KGaTe2 [I4/mcm] | HSE06 | volume 32.9 A^3/atom
triclinic Nb3BiO10 [No. 2] | r2SCANh | volume 12.2 A^3/atom
orthorhombic Sn2Zn3Rb2S8 [No. 66] | r2SCAN | volume 30.3 A^3/atom
rhombohedral Ga3Ni2Li2 [No. 166] | r2SCAN | volume 14.6 A^3/atom
LiMn2FeO6 [C2/m] | r2SCAN+U | volume 10.7 A^3/atom
orthorhombic ordered Mg0.5Zn0.5O [No. 65] | SCAN | volume 12.2 A^3/atom
monoclinic Nb2ZnPb3O9 [No. 8] | r2SCAN | volume 13.7 A^3/atom
CsRbAgSeCl [Cmc21] | optB86b-vdW | volume 33.9 A^3/atom
inverse spinel SnMg2O4 [No. 74] | r2SCAN | volume 11.5 A^3/atom
rhombohedral Al4Pt2Li [No. 166] | r2SCAN | volume 15.3 A^3/atom
HgCd2ZnSe4 [I-42m] | HSE06 | volume 27.5 A^3/atom
BaSc2Te4 [Cmcm] | r2SCAN | volume 32.5 A^3/atom
orthorhombic TaLaO4 [No. 60] | r2SCAN | volume 14.9 A^3/atom; vs measured: TaLaO4 (Cmc21): volume = 13.72 Å³/atom (diffraction)
tetragonal AlLaN2 [No. 129] | r2SCAN+rVV10 | volume 13.1 A^3/atom
trigonal W4ScN6 [No. 162] | r2SCAN | volume 10.7 A^3/atom
rhombohedral AlPtRuTa2Sb [No. 160] | r2SCAN | volume 18.9 A^3/atom